compound & symmetry & system & functional & remark & result & lab value \\
\hline
monoclinic Cs₂BaI₄ & #12 & neutral Cs monovacancy (V_Cs), supercell size: 28 atoms & r2SCAN+D4 & doubtful: the moment doesn't fit the electron count, so bands are partly filled on this k-mesh & cell spin magnetic moment 0.500 Bohr magnetons; largest on-site spin moment 0.159 Bohr magnetons & - \\
tetragonal RhIn₂ & #140 & neutral In-on-Rh antisite defect (In_Rh), 24-atom host supercell, Rh-rich regime & PET-MAD-S 1.6 (machine-learned potential) & doubtful & E_f 2.97 eV & - \\
tetragonal TiAlN₂ & #122 & neutral Ti-on-Al antisite defect (Ti_Al), 32-atom simulation cell, with respect to the elemental phases & r2SCAN & - & E_f -1.08 eV & - \\
monoclinic BiBO₃ (bismuth orthoborate) & #14 & (001) surface, d_slab = 7.9 Å & HSE06 & - & mean distance to the closest neighbouring atom 1.515 Å; z_max − z_min of the slab's atomic positions 6.836 Å; min. internuclear distance 1.361 Å & - \\
tetragonal Pd₈Au(100) surface & #139 & d_slab = 8.3 Å & WC & doubtful: it includes the strain energy of another functional's geometry & surface energy σ 2.01 J m⁻² & - \\
monoclinic Fr₄HgAs₂ & #12 & - & HSE06 & - & cell parameter a 11.17 Å; lattice constant b 6.450 Å; unit-cell edge length c 10.55 Å; calculated density 5.799 g cm⁻³; mean distance to the closest neighbouring atom 3.222 Å; average As nearest-neighbor distance 2.501 Å & - \\
orthorhombic TiPd martensite & - & Ti-site Nb (Nb_Ti), 1 in every 16 substituted & r2SCAN+SOC & doubtful: it includes the strain energy of another functional's geometry & ΔE_sub 0.59 eV & - \\
FeGe₂ (iron digermanide) & - & (100) surface slab, approximately 9 Å thick, with Pb on the outermost Ge sites & PBEsol+DMFT & - & computed bandgap 0.00 eV & - \\
tetragonal WRh₄Pt₄(100) surface & #139 & d_slab = 8.2 Å & LDA & - & mean density of states in a window of roughly ±0.2 eV centred on EF 1.590 states/eV per atom & - \\
monoclinic Co₃Pt₄Ni₂ & #12 & - & MACE-MPA-0 (machine-learned potential) & - & G_Hill 98.27 GPa; Hill Young's modulus EH 258.5 GPa; VRH Poisson's ratio 0.315; longitudinal sound speed in the polycrystalline material 4.939 km s⁻¹; polycrystalline shear wave velocity 2.565 km s⁻¹; elastic-constant Debye temperature TD 361.0 K & - \\
orthorhombic Au₂Al & #36 & - & AM05 & doubtful: it includes the strain energy of another functional's geometry & formation enthalpy -0.34 eV per atom & Au2Al (γ): formation enthalpy = -104.7 kJ/mol \\
SrTiO3 & R-3 & (11-20) surface, 10.7 Å film & rev-vdW-DF2 & - & ionization energy 5.89 eV & SrTiO3 (cubic perovskite, Pm-3m): ionisation energy = 7.5 eV ((001) face, photoelectron spectroscopy) \\
orthorhombic CsRbAuP(010) surface & #40 & d_slab = 19.0 Å & LDA & doubtful: it includes the strain energy of another functional's geometry & surface energy σ 0.62 J m⁻² & - \\
Pb3Sn2S4Se & I4mm & (100) surface, 8.3 Å film & HISS & doubtful: it includes the strain energy of another functional's geometry & surface energy σ 0.11 J m⁻² & - \\
tetragonal NbPt₆Sn & #123 & - & rev-vdW-DF2 & - & mean density of states in a window of roughly ±0.4 eV centred on EF 0.629 states/eV per atom & - \\
monoclinic Sc₈Ir₄ZnIn & #12 & - & r2SCAN & - & average distance d_avg from In to the 14 nearest atoms 3.049 Å; average distance d_avg from Zn to the 14 nearest atoms 3.014 Å & - \\
rhombohedral MgB & #166 & - & HSE06 & - & mean density of states in a window of roughly ±0.2 eV centred on EF 0.171 states/eV per atom; average vF 8.522 10⁵ m/s & - \\
TaMo3Se7Te & P1 & P substituting for Se (site 1 of 7), 1 in 14 & optB88-vdW & - & mean density of states in a window of roughly ±0.4 eV centred on EF 0.415 states/eV per atom & - \\
trigonal LuAuAl & #157 & Lu-site Hf (Hf_Lu), 1 in every 9 substituted & r2SCAN+rVV10+SOC & - & mean density of states in a window of roughly ±0.4 eV centred on EF 0.420 states/eV per atom & - \\
tetragonal FePt₉Cu₂ & #123 & neutral Fe-on-Cu antisite defect (Fe_Cu), supercell size: 48 atoms & r2SCAN & not the ground state & mean radial displacement of the defect's first coordination shell (positive outward) -0.004 Å; max. displacement of host atoms 0.023 Å & - \\
Hf2VS6 & R-3 & sheet, 2 layers & r2SCAN+D3(BJ) & - & computed bandgap 0.00 eV & - \\
cubic HfIrSn & #216 & - & PBEsol & - & cell volume per atom 20.8 A^3/atom & - \\
CdAlAsSe & R3m & (11-20) surface, 8.2 Å film & HSE06 & - & computed bandgap 2.44 eV & - \\
tetragonal SrCuSF & #129 & S-site P (P_S), 1 in every 8 substituted & WC & doubtful: it includes the strain energy of another functional's geometry & ΔE_sub 1.57 eV & - \\
tetragonal Pt₅InBi & #123 & - & PBEsol & - & mean density of states in a window of roughly ±0.4 eV centred on EF 0.404 states/eV per atom & - \\
orthorhombic Si₈C₇Ge & #25 & neutral C monovacancy (V_C) (site 3 of 5), 32-atom simulation cell, with respect to the elemental phases & HSE06 & doubtful: it includes the strain energy of another functional's geometry & E_f 2.25 eV & - \\
triclinic Zr₄Zn₂O & #2 & - & LDA (VWN) & - & mean density of states in a window of roughly ±0.4 eV centred on EF 0.831 states/eV per atom & - \\
trigonal Ti₆NO₂ & #162 & neutral native O interstitial (Oᵢ), supercell size: 27 atoms & r2SCAN & - & mean density of states in a window of roughly ±0.4 eV centred on EF 0.569 states/eV per atom & - \\
tetragonal Mg₂Sc₂Ag₃Zn & #115 & Mg-site Cd (Cd_Mg), 12.5% Cd-doped & r2SCAN & - & cell parameter a 4.714 Å; unit-cell edge length c 6.682 Å; mean distance between the dopant and its 8 nearest neighbours 2.921 Å; relative change in volume per atom 0.002 % & - \\
monoclinic CoFCl & #11 & 2D sheet, number of layers: 1 & rVV10 & - & formation enthalpy -1.23 eV per atom & - \\
monoclinic In₂Sn(001) surface & #12 & d_slab = 13.0 Å & PBEsol & - & surface energy σ 0.46 J m⁻² & - \\
hexagonal Be₂Hf(11-20) surface & #191 & d_slab = 7.5 Å & r2SCAN+rVV10 & - & workfunction 4.45 eV & - \\